DFT results

Compound & Space group & Case & Functional & Remark & Top optical phonon [cm⁻¹] & measured \\
\hline
β-PbO & Pbcm & - & LDA & without LO-TO splitting & 424 & - \\
ScInS3 & R3c & - & r²SCAN & without LO-TO splitting & 344 & - \\
Sc3AlN4 & Cmmm & - & PBEsol & without LO-TO splitting & 692 & - \\
Au3Ag2 & C2/m & under 2 GPa pressure & r²SCAN & without LO-TO splitting & 155 & - \\
Sc2Se & I4/mmm & - & PBEsol & without LO-TO splitting & 295 & - \\
K2MgCdBi2 & P-4m2 & - & PET-OMAD-S (machine-learned potential) & without LO-TO splitting & 217 & - \\
Pb3SnSeTe3 & P4/mmm & (001) in-plane biaxial strain of +2% & GFN1-xTB (tight binding) & without LO-TO splitting & 178 & - \\
MgSc3Pd2 & P4/mmm & - & PBEsol & without LO-TO splitting & 286 & - \\
anatase hafnium oxide & - & uniaxial [001] strain of +2% & r²SCAN & without LO-TO splitting & 674 & unstrained HfO2 (P21/c): highest zone-centre phonon = 773 cm⁻¹ (Raman scattering) \\
Co2Zn2Ge & P-3m1 & -2.4% uniaxial strain along [11-20] & HISS & without LO-TO splitting & 317 & - \\
CdZnAl4O8 & R3m & - & r²SCAN & without LO-TO splitting & 847 & - \\
Pd9InSb2 & P-3m1 & shear strain of +6.75% between the [0001] and [1-100] directions & PBEsol & without LO-TO splitting & 215 & - \\